NaZn13-type LaCo13: theory against experiment

### Volume
| source | value | notes |
|---|---|---|
| r²SCAN | 12.59 Å³/atom | calculated |
| lab | 12.99 Å³/atom | diffraction |

### Net moment
| source | value | notes |
|---|---|---|
| r²SCAN | 1.602 μB/atom | calculated |
| lab | 1.47 μB | saturation moment per atom, NaZn13 type |
| lab | 1.45 μB/atom | from the saturation induction |